First-principles data

GaAg2BSe4 (I-4) by DFT-PBEsol (remark: without LO-TO splitting) -> ω_max(Γ) 542 cm-1
α-VIr (Cmmm), +1.2% uniaxial strain along [010] by SG4 (remark: without LO-TO splitting) -> ω_max(Γ) 341 cm-1
Be2Zn3Se4Te (Imm2) by DFT-r2SCAN (remark: doubtful) -> directionally averaged hole effective mass (harmonic mean) 0.372 mₑ
CdAu2SiSe2Te2 (C2) by SevenNet-0+D3(BJ) (machine-learned potential) -> formation energy -0.19 eV/atom
Ta2Se (P4/nmm), uniaxial strain ε = +2.4% along [100] by optB88-vdW -> atomic volume 19.6 Å^3/atom [experiment: unstrained Ta2Se (P4/nmm): volume = 18.67 Å³/atom (diffraction)]
α-scandium by PET-OMAD-S (machine-learned potential) -> VRH shear modulus G 25.24 GPa, E_VRH 64.50 GPa, C11 81.87 GPa, C12 30.79 GPa, C13 32.77 GPa, C33 78.97 GPa [experiment: shear modulus = 28.8 GPa (hcp, polycrystal), Young's modulus = 74.4 GPa (hexagonal), C11 = 98.1 GPa (α, close-packed hexagonal, single crystal, 300 K), C12 = 39.7 GPa (single crystal), C13 = 29.4 GPa (α, close-packed hexagonal, single crystal, 300 K), C33 = 106.9 GPa (α, hcp, 300 K)]
CdHgIn2F10 (P-1) by DFT-HSE06 (remark: doubtful) -> directionally averaged hole effective mass (harmonic mean) 3.684 mₑ
Al2TeSe4 (I4/m), uniaxial strain ε = -2% along [110] by evGW0@r2SCAN -> calculated band-gap energy 2.69 eV
Ca3PIBr2 (P4/mmm), constrained to the Ca3AsIBr2 lattice by DFT-HSE06 -> calculated direct band gap 2.338 eV
SnCs2Cl4IBr (I4mm) by PET-OMAD-S (machine-learned potential) -> VRH shear modulus G 6.15 GPa, E_VRH 15.48 GPa, max. Γ phonon freq. (computed cell) 280.4 cm-1, Cs2SnCl4Br2–Cs2SnCl4I2 mixing energy (I4/mmm endmembers as reference) 2.456 meV atom⁻¹, Poisson's ratio (Voigt–Reuss–Hill average) 0.259, longitudinal sound velocity v_l (polycrystalline) 2.173 km s⁻¹
CuRu2W (Pmmm) by DFT-PBEsol -> polycrystalline shear wave velocity 2.810 km s⁻¹, Debye temperature from elastic wave velocities 393.8 K
1T-titanium ditelluride (P-3m1), [1-100], [11-20] shear strain component = +1.5% by HISS -> calculated band-gap energy 0.00 eV [experiment: unstrained TiTe2 (P-3m1): band gap = 0 eV (metallic, no gap)]